Q: What does PET-OMAD-S+D3(BJ) (machine-learned potential) give for antifluorite lithium telluride (under uniaxial strain of +1.2% in the [111] direction)?
A: The volume is 20.9 Å3/atom.
As measured, unstrained Li2Te (Fm-3m) has a volume of 22.93 Å³/atom (diffraction).

Q: What does LAK give for AlB2N2P [P3m1, no. 156] (biaxial ε∥ = -1%, (0001) plane)?
A: The volume is 9.5 Å3/atom.

Task: estimate the DFT (PBEsol) result for rock salt barium sulfide (biaxial ε∥ = -2%, (001) plane).
Answer: volume 30.8 Å3/atom
As measured, unstrained BaS (Fm-3m) has a volume of 32.58 Å³/atom (diffraction).

Task: estimate the EAM (force field) result for Zr3Al [Pm-3m, no. 221].
Answer: volume 22.4 Å3/atom
When it is measured, the volume is 21.18 Å³/atom (diffraction).

Q: What does r2SCAN meta-GGA give for CsK2Bi [Fm-3m, no. 225]?
A: The volume is 42.5 Å3/atom.

Q: What does GFN1-xTB (tight binding) give for wurtzite AgBr [P63mc]?
A: The volume is 31.6 Å3/atom.
Experimentally, AgBr (Fm-3m) has a volume of 24.07 Å³/atom (diffraction).

Task: estimate the DFT (PBEsol) result for TiNbMoAl5 [P4/mmm].
Answer: volume 15.6 Å3/atom

Task: estimate the DFT (PBEsol) result for ordered Cs0.75Li0.25F [Pm-3m, no. 221].
Answer: volume 24.0 Å3/atom

Task: estimate the PET-OMat-S (machine-learned potential) result for B3P2Sb [Imm2, no. 44].
Answer: volume 13.6 Å3/atom

Task: estimate the DFT (PBE) result for InP (indium phosphide).
Answer: volume 26.4 Å3/atom
Experiment gives it a volume of 25.27 Å³/atom (diffraction).

Q: What does r2SCAN meta-GGA give for L12 zirconium trialuminide [Pm-3m, no. 221]?
A: The volume is 17.0 Å3/atom.
Experimentally, ZrAl3 (I4/mmm) has a volume of 17.26 Å³/atom (diffraction).

Task: estimate the MACE-MPA-0 (machine-learned potential) result for B2AsSb [R3m, no. 160].
Answer: volume 16.2 Å3/atom

Task: estimate the DFT (PBEsol) result for ordered In0.5Al0.5Sb [P-4m2, no. 115].
Answer: volume 31.8 Å3/atom

Q: What does PET-OMAD-S (machine-learned potential) give for Ga2AlN3 [P3m1, no. 156] (biaxial ε∥ = +2%, (0001) plane)?
A: The volume is 11.4 Å3/atom.

Q: What does Tersoff (force field) give for ordered Ge0.25Si0.75 [P3m1, no. 156] (under uniaxial strain of -0.5% in the [0001] direction)?
A: The volume is 20.6 Å3/atom.

Task: estimate the DFT (PBEsol) result for In3Sb2As [P3m1, no. 156].
Answer: volume 32.4 Å3/atom

Q: What does PET-OMAD-S (machine-learned potential) give for gamma-TiAl [P4/mmm]?
A: The volume is 15.8 Å3/atom.

Task: estimate the r2SCAN meta-GGA result for RuNbN [P4/nmm].
Answer: volume 12.7 Å3/atom

Q: What does r2SCAN meta-GGA give for ZrTi2HfN4 [P4mm]?
A: The volume is 10.8 Å3/atom.

Q: What does PW91 give for calcite (calcium carbonate)?
A: The volume is 12.6 Å3/atom.
Experimentally, it has a volume of 12.27 Å³/atom (diffraction).

Q: What does DFT (PBEsol) give for α-quartz silica [P3121, no. 152] (biaxial ε∥ = +1.2%, (0001) plane)?
A: The volume is 13.2 Å3/atom.
In the lab, unstrained SiO2 (P3121) shows a volume of 12.62 Å³/atom (diffraction).

Task: estimate the rev-vdW-DF2 result for CuAu-type In0.5Ga0.5P (biaxial ε∥ = +3%, (001) plane).
Answer: volume 23.8 Å3/atom

Task: estimate the r2SCAN meta-GGA result for rock-salt ScAs [Fm-3m] (-2% biaxial strain in the (001) plane).
Answer: volume 19.8 Å3/atom
In the lab, unstrained ScAs (Fm-3m) shows a volume of 20.39 Å³/atom (diffraction).

Task: estimate the DFT (PBEsol) result for body-centered cubic tantalum.
Answer: volume 17.7 Å3/atom
Measurements on it find a volume of 18.01 Å³/atom (diffraction).

Task: estimate the DFT (PBE) result for TaMoN [P3m1, no. 156].
Answer: volume 13.0 Å3/atom
Measurements on TaMoN (P4/nmm) find a volume of 12.34 Å³/atom (diffraction).

Q: What does DFT (PBEsol) give for rutile SnO2 [P42/mnm] (at 4 GPa)?
A: The volume is 12.0 Å3/atom.
Measurements on SnO2 (P42/mnm) at ambient pressure find a volume of 11.92 Å³/atom (diffraction).

Q: What does DFT-LDA give for alpha-lithium magnesium nitride [F-43m, no. 216]?
A: The volume is 9.8 Å3/atom.

Task: estimate the r²SCAN+rVV10 result for wurtzite boron nitride.
Answer: volume 5.9 Å3/atom
Experiment gives BN (F-43m) a volume of 5.91 Å³/atom (diffraction).

Task: estimate the PET-OMAD-S (machine-learned potential) result for Zn2STe [P-4m2].
Answer: volume 23.4 Å3/atom

Q: What does r2SCAN meta-GGA give for NiAs-type titanium arsenide [P63/mmc, no. 194]?
A: The volume is 17.6 Å3/atom.

Task: estimate the r2SCAN meta-GGA result for Cu (copper) (under uniaxial strain of +1% in the [111] direction).
Answer: volume 11.5 Å3/atom
As measured, unstrained Cu (Fm-3m) has a volume of 11.60 Å³/atom (diffraction).

Task: estimate the SevenNet-l3i5 (machine-learned potential) result for Ta3AlC [Pm-3m, no. 221].
Answer: volume 15.5 Å3/atom